First-principles data

| compound | space group | system | method | remark | largest on-site spin moment [μ_B] | measured |
|---|---|---|---|---|---|---|
| ZnSiN2 | R3m | B-for-Si substitution (BSi), 25% B-doped | mBJ | - | 0.298 | - |
| CrAgSe2 | R3m | - | DFT-PBEsol | - | 3.205 | ordered moment 2.55 μB (for Cr, powder neutron diffraction) |
| Y3TiO6 | R3 | - | optB88-vdW | - | 0.782 | - |
| AlGaSc2N4 | I-4 | neutral missing Ga atom (VGa), 32 atoms/cell | DFT-PBE | - | 0.272 | - |
| Bi2MnTe4 | - | 2D sheet | LAK | - | 4.387 | - |
| NbTiO4 | P4/mmm | - | DFT-r2SCAN | - | 0.505 | - |
| rhombohedral Cr2S3 | - | - | MS2 | - | 2.766 | ordered moment 1.36 μB (β, for Cr, 4.2 K, Cr II site) |
| In4ZnCdO8 | I-4m2 | N-for-O substitution (NO) (next to 3 In and 1 Zn), 1-in-16 replacement | DFT-r2SCAN | doubtful | 0.529 | - |
| Ba2CoO4 | Pnma | - | r2SCAN+rVV10 | not the ground state | 2.905 | Ba2CoO4 (P21/c): ordered moment 2.69 μB (for Co, at 5 K, by neutron diffraction, on a single crystal) |
| Al5GaP3As3 | P3m1 | neutral P self-interstitial (P(i)), 48 atoms/cell | DFT-PBEsol | doubtful | 0.142 | - |
| SnRuBa2O6 | Fm-3m | - | DFT (LDA) | - | 1.026 | - |
| In3PAs2 | I-4m2 | neutral missing As atom (VAs), biaxially strained by -1.5% in the (001) plane, cell of 30 atoms | DFT-HSE06 | - | 0.058 | - |
| AgLi4F5 | R-3m | Pb-for-Ag substitution (PbAg), 1-in-4 replacement | PBE+D3 | - | 0.297 | - |
| NiP2O6 | C2/c | - | LDA+U | - | 1.739 | - |
| CdCl2-type CoCl2 | - | - | rVV10 | - | 2.505 | ordered moment 3 μB (for Co, neutron diffraction) |
| BaLiP | P31m | C-for-P substitution (CP) (next to 3 Ba and 6 Li), 1-in-9 replacement | DFT-PBEsol | doubtful | 0.482 | - |
| cubic perovskite KMnF3 | Pm-3m | - | PBEsol+U | - | 4.526 | ordered moment 5 μB (perovskite, for Mn) |
| ordered Mg0.75Zn0.25Te | P-43m | I-for-Te substitution (ITe), 1-in-16 replacement | PBE0 | - | 0.066 | - |
| NiPS3 | C2/m | - | r2SCAN+rVV10 | - | 1.411 | ordered moment 1.05 μB (for Ni, by neutron diffraction) |
| ordered W0.75Mo0.25O3 | P4 | neutral missing W atom (VW) (site 3 of 3), 32 atoms/cell | DFT-PBEsol | - | 0.215 | - |
| CrVBr6 | - | 2D sheet | MS2 | - | 2.735 | - |
| FeSi-type RuSi | P2_13 | neutral Si-on-Ru antisite defect (SiRu), 32 atoms/cell | DFT-r2SCAN | - | 0.001 | - |
| CrSi (11-20) | P6_3/mmc | d_slab = 8.3 Å | DFT-PBE | - | 2.236 | - |
| ZrFeBiPbO6 | Imm2 | - | mBJ | - | 4.073 | - |
| Ga2NiS4 | P-3m1 | 2D sheet, layer number N = 1 | r2SCAN+D3(BJ) | not the ground state | 1.386 | - |
| AlGa2ScN4 | P3m1 | neutral missing Al atom (VAl), 32 atoms/cell | DFT-HSE06 | - | 0.552 | - |
| ordered Hf0.5Zr0.5O2 | P-4m2 | neutral missing Zr atom (VZr), biaxially strained by +2.4% in the (001) plane, cell of 24 atoms | DFT-PBE | doubtful | 0.612 | - |
| AlGa5N3P3 | P3m1 | neutral missing Ga atom (VGa) (site 5 of 5), 48 atoms/cell | DFT-PBEsol | - | 0.285 | - |
| NbTaK2O6 | Amm2 | neutral missing O atom (VO) (site 3 of 5), 30 atoms/cell | WC | - | 0.000 | - |
| TiO2 (anatase) | - | N-for-O substitution (NO), biaxial ε_∥ = +2.4% on (001), 12.5% N | DFT-PBE | doubtful | 0.556 | - |
| ScHO2 | Cmc2_1 | N-for-O substitution (NO) (3-fold site), 6.25% N-doped | rev-vdW-DF2 | doubtful: the cells may differ in a second way, such as a distortion that only some of them made, so their differences needn't come from the stated change | 0.374 | - |
| L12 FePd3 (1 1 1) | - | d_slab = 6.6 Å | DFT-PBE | - | 3.403 | - |